Simulation summary

- Tl3PS4 [Pnma]: RPBE (remark: it relaxed far from the starting structure) average volume per atom 37 Å³ per atom; vs experimental value: volume = 26.53 Å³/atom (diffraction)
- manganese phosphorus trisulfide (MnPS3) [C2/m]: vdW-DF3-opt2 heat of formation -0.4 eV/atom
- C15 YFe2 [Fd-3m]: PBEsol heat of formation -0.1 eV/atom
- bixbyite indium(III) oxide: optB86b-vdW incompressibility 153 GPa; vs experimental value: bulk modulus = 184 GPa (powder, synchrotron XRD in diamond anvil cell at room temperature)
- HoPO4 [I41/amd]: HSEsol incompressibility 165 GPa; vs experimental value: bulk modulus = 152 GPa (zircon, single crystal, 300 K, high-pressure single-crystal XRD)
- Mn3Si [Fm-3m]: B3LYP net spin moment 0.9 μB per atom
- Li2BeF4 [R-3]: LDA calculated smallest valence-to-conduction band separation at the same k-point 7.76 eV
- bismuthinite (bismuth(III) sulfide): MS2 average volume per atom 25 Å³ per atom; vs experimental value: volume = 24.91 Å³/atom (diffraction)
- rhodochrosite (manganese carbonate) [R-3c]: BEEF-vdW elastic stiffness constant C33 108 GPa, elastic stiffness constant C44 33.6 GPa, elastic stiffness constant C66 52.7 GPa; vs experimental value: C33 = 133 GPa (Brillouin scattering), C44 = 44.5 GPa (Brillouin scattering), C66 = 66 GPa (Brillouin scattering)
- α-bismuth tantalate, on the r2SCAN structure: G₀W₀@r²SCAN calculated smallest valence-to-conduction band separation at the same k-point 4.70 eV; vs experimental value: BiTaO4 (P-1): band gap = 3.06 eV (powder, UV-vis diffuse reflectance)
- K2ZnSn2Se6 [P4/ncc], on the r2SCAN+rVV10 structure: GLLB-SC calculated smallest valence-to-conduction band separation at the same k-point 2.89 eV
- cubic boron arsenide: PBE0 calculated smallest valence-to-conduction band separation at the same k-point 4.78 eV; vs experimental value: smallest direct gap = 4.12 eV (298 K, ellipsometry)
- monoclinic zirconium dioxide: BEEF-vdW calculated band gap E_g 3.7 eV; vs experimental value: band gap = 5.83 eV (monoclinic, direct)
- L12 Cu3Au [Pm-3m]: optB86b-vdW orientation-averaged shear modulus G 48.8 GPa, isotropic Young's modulus 132 GPa, orientation-averaged Poisson's ratio 0.356, elastic stiffness constant C11 191 GPa, elastic stiffness constant C12 134 GPa, elastic stiffness constant C13 134 GPa; vs experimental value: C11 = 190.7 GPa (single crystal), C12 = 135 GPa (L1_2, single crystal, 298 K); Cu3Au (fcc, Fm-3m): Young's modulus = 114.74 GPa (polycrystal)
- La3CuO2S3 [Pnma]: rVV10 average volume per atom 20 Å³ per atom; vs experimental value: volume = 19.20 Å³/atom (diffraction)
- CeNi2Al3 [P6/mmm]: vdW-DF3-opt2 longitudinal velocity of sound 5.98 km/s, shear sound velocity 3.53 km/s, T_Debye 461 K
- indium phosphide (InP): r²SCAN+D3 heat of formation -0.4 eV/atom; vs experimental value: formation enthalpy = -88.7 kJ/mol (298 K)
- tetragonal TlInSe2 [I4/mcm], on the r2SCAN+rVV10 structure: LC-ωPBE calculated smallest valence-to-conduction band separation at the same k-point 5.05 eV; vs experimental value: smallest direct gap = 1.36 eV (TlSe type, single crystal, forbidden direct transition, extrapolated to zero pressure, optical absorption)
- pyrite cobalt disulfide: r2SCAN calculated band gap E_g 0.0 eV; vs experimental value: band gap = 0 eV (a metal, no gap)
- CeCu2Si2 [I4/mmm]: revTPSS average volume per atom 16 Å³ per atom; vs experimental value: volume = 16.59 Å³/atom (198 K, diffraction)
- trigonal tellurium: rev-vdW-DF2 average volume per atom 33 Å³ per atom; vs experimental value: volume = 33.99 Å³/atom (diffraction)
- wolframite InTaO4 [P2/c]: PBEsol a 4.837 Å, cell length b 5.802 Å, length of lattice vector c 5.161 Å, β 91.27 degrees; vs experimental value: a = 4.832 Å (powder XRD, on the paper's own axes)
- MAX-phase Ti2GeC: OFR2 average volume per atom 13 Å³ per atom
- Mo2N [I41/amd]: r²SCAN+D3 heat of formation -0.4 eV/atom; vs experimental value: formation enthalpy = -69.61 kJ/mol, or -0.2405 eV/atom (powder, 298 K, combustion calorimetry)